We ran DFT-PBEsol on rhombohedral perovskite lanthanum cobaltite (remark: doubtful: it includes the strain energy of another functional's geometry) and found that its ΔEf is -2.31 eV per atom. As measured, it has a formation enthalpy of -1232 kJ/mol, or -2.554 eV/atom (powder, 298.15 K, acid solution calorimetry).
When rhombohedral Al3B2P2As3 [R3m] is calculated with MACE-MPA-0 (machine-learned potential), the ΔEf is -0.15 eV per atom.
When a freestanding sheet of rhombohedral InGaS2 [R3m] (1 layer) is calculated with r2SCAN+rVV10 (remark: doubtful: it includes the strain energy of another functional's geometry), the ΔEf is -0.69 eV per atom.
When zinc blende tin carbide is calculated with DFT-PBE, the ΔEf is 0.74 eV per atom.
When trigonal ZrTe2 (zirconium ditelluride) [P-3m1] is calculated with DFT-PBE (remark: doubtful: it includes the strain energy of another functional's geometry), the ΔEf is -0.88 eV per atom. As measured, it has a formation enthalpy of -294.1 kJ/mol (powder, 298.15 K, fluorine combustion calorimetry).
We ran rVV10 on MnZnCl4 [C2/m] and found that its ΔEf is -1.25 eV per atom.
We ran WC on cubic CdMg3Se4 [P-43m] and found that its ΔEf is -1.10 eV per atom.
When rock-salt YSb [Fm-3m] is calculated with SevenNet-0 (machine-learned potential), the ΔEf is -1.18 eV per atom. In the lab, YSb (Fm-3m) shows a formation enthalpy of -50 kcal/mol (NaCl type).
When monoclinic Sc2GeSiO7 [Cm] is calculated with DFT-PBE, the ΔEf is -2.84 eV per atom.
We ran DFT-r2SCAN on monoclinic LiCa4GaAs4 [Cm] (remark: doubtful: it includes the strain energy of another functional's geometry) and found that its ΔEf is -1.17 eV per atom.
We ran DFT-r2SCAN on anti-rutile dititanium nitride (remark: doubtful: it includes the strain energy of another functional's geometry) and found that its ΔEf is -1.47 eV per atom. In experiments on it, the formation enthalpy is -397.4 kJ/mol (handbook value quoted as experimental).
When monoclinic In2AlPAs2 [Cm] is calculated with DFT-PBE, the ΔEf is -0.34 eV per atom.
We ran DFT-r2SCAN on orthorhombic IrPdSi2 [Pmn21] (remark: doubtful: it includes the strain energy of another functional's geometry) and found that its ΔEf is -0.66 eV per atom.
When Tl2Ga2SeTe3 [Pma2] is calculated with DFT-PBEsol, the ΔEf is -0.37 eV per atom.
When monoclinic InGa4Al3As8 [Pm] is calculated with DFT-PBE (remark: doubtful: it includes the strain energy of another functional's geometry), the ΔEf is -0.37 eV per atom.
When rhombohedral K2H6SnO6 [R-3] is calculated with r2SCAN+D3(BJ) (remark: doubtful: it includes the strain energy of another functional's geometry), the ΔEf is -1.47 eV per atom.
We ran LAK on galena (lead(II) sulfide) (remark: doubtful: it includes the strain energy of another functional's geometry) and found that its ΔEf is -0.79 eV per atom. In the lab, it shows a formation enthalpy of -100.4 kJ/mol (298 K).
We ran SevenNet-0 (machine-learned potential) on a freestanding sheet of rhombohedral SnHfO3 [R-3] (1 layer) (remark: doubtful: it includes the strain energy of another functional's geometry) and found that its ΔEf is -2.61 eV per atom.
When CoNiCu2 [Pmm2] is calculated with SevenNet-l3i5 (machine-learned potential), the ΔEf is 0.04 eV per atom.
When rock salt strontium sulfide [Fm-3m] is calculated with PBE+D3(BJ), the ΔEf is -2.36 eV per atom. As measured, it has a formation enthalpy of -472.4 kJ/mol (298 K).
When VMoN2 [P-3m1] is calculated with DFT (LDA) (remark: doubtful: it includes the strain energy of another functional's geometry), the ΔEf is -1.17 eV per atom.
When tetragonal Cu5Ag3 [I4/mmm] is calculated with DFT (LDA), the ΔEf is 0.11 eV per atom.
When a sheet of VSnS2Se2 [Pm] (1 layer) is calculated with PET-OMat-S (machine-learned potential) (remark: doubtful: it includes the strain energy of another functional's geometry), the ΔEf is -0.49 eV per atom.
When orthorhombic CoNiGeSi [Pmn21] is calculated with PET-OMat-S (machine-learned potential), the ΔEf is -0.37 eV per atom.